Crystal & Space group & Case & Functional & Remark & Ionization energy [eV] & experiment \\
\hline
Pb4SnS3Te2 & I4mm & (010)-oriented surface, thickness t = 12.5 Å & r2SCAN+rVV10 & - & 3.98 & - \\
2H-SiC & P63mc & (10-10) surface, 13.3 Å film, hydrogen-capped & r2SCAN & - & 5.11 & - \\
InBNP & P3m1 & (11-20)-oriented surface, thickness t = 5.1 Å & PBE & - & 4.95 & - \\
SnBiSbSe4 & - & ultrathin sheet & PBEsol & doubtful & 5.49 & - \\
As4P3I3 & Cm & ultrathin sheet, 1-layer & RPBE+D3 & doubtful & 5.17 & - \\
Mg2SnZnO4 & I4mm & (110) surface, 10.9 Å film & PBEsol & - & 4.60 & - \\
BiSbSeTe2 & C2/m & sheet, 2 layers & HSE06@PBE & - & 4.95 & - \\
SiO2 & I-4 & (110) surface, 18.8 Å film & PBE & - & 8.12 & SiO2 (amorphous): ionisation energy = 9.4 eV \\
Al2CS & P3m1 & (11-20) surface, 3.4 Å film & HSE06@PBE & - & 5.84 & - \\
SiGeO4 & P-421m & (100) surface, 6.5 Å film & r2SCAN & - & 8.92 & - \\
3R-WS2 & R3m & ultrathin sheet, 4-layer stack & HSE06@PBE & doubtful & 5.09 & WS2 (R3m): ionisation energy = 5.74 eV (film, 1 layer) \\
GaAlN2 & P3m1 & (11-20) surface, 4.7 Å film & RPBE & - & 5.32 & - \\
GeSiN2O & P2_1 & (001)-oriented surface, thickness t = 14.4 Å & PBEsol & - & 6.54 & - \\
In4Ga2Se5S & - & neutral Ga-on-In antisite (site 2 of 4) in a sheet, 36-atom cell & PBE & doubtful & 5.95 & - \\
W12PS11Se12 & - & sheet & PBEsol & doubtful & 5.10 & - \\
LiInSe2 & Pna21 & (010) surface, 4.3 Å film & r2SCAN+rVV10 & - & 6.43 & - \\
Ga2CO & R3m & (11-20)-oriented surface, thickness t = 6.6 Å & PBEsol & - & 5.21 & - \\
Sc2InN3 & P-3m1 & (10-10)-oriented surface, thickness t = 8.4 Å & PBEsol & - & 3.73 & - \\
Al2SeS & - & neutral Se vacancy (V_{Se}) in a sheet, 36-atom supercell & HSE06 & doubtful & 6.03 & - \\
MgHg2Te3 & I-4m2 & (100)-oriented surface, thickness t = 4.6 Å & PBEsol & - & 5.29 & - \\
Cs2O & R-3m & (11-20)-oriented surface, thickness t = 6.4 Å & PBE & - & 2.26 & - \\
GaAlPSb & P3m1 & (11-20)-oriented surface, thickness t = 16.4 Å & PBEsol & - & 4.57 & - \\
In2AlSe3 & - & ultrathin sheet & PBE+D3 & - & 5.80 & - \\
AlBN2 & P3m1 & (11-20)-oriented surface, thickness t = 7.1 Å & HSE06@PBE & - & 5.84 & - \\
monoclinic YNbO4 & - & (010)-oriented surface, thickness t = 5.5 Å & r2SCAN+D3(BJ)-ATM & - & 7.41 & - \\
GdVO4 & I41/amd & (110) surface, 5.1 Å film & LAK & - & 7.81 & - \\
CaH4CdO4 & - & neutral H vacancy (V_{H}) (site 1 of 2) in a sheet, 20-atom supercell & PBE & doubtful & 4.86 & - \\
GaAlSb2 & P3m1 & (11-20) surface, 4.4 Å film & PBE & - & 5.20 & - \\
cubic GaP & - & (110)-oriented surface, thickness t = 9.7 Å & PBE & - & 5.33 & ionisation energy = 5.98 eV (single crystal, (110) face, 1x1 surface) \\
SnSe2 & - & neutral Se-on-Sn antisite defect (Se_{Sn}) in a sheet, 36-atom supercell & HSE06 & - & 6.59 & - \\
Sn2GeSTe2 & P3m1 & (11-20) surface, 6.3 Å film & HSE06 & - & 4.69 & - \\
TiSnS4 & Imma & (110)-oriented surface, thickness t = 7.5 Å & PBEsol & - & 6.10 & - \\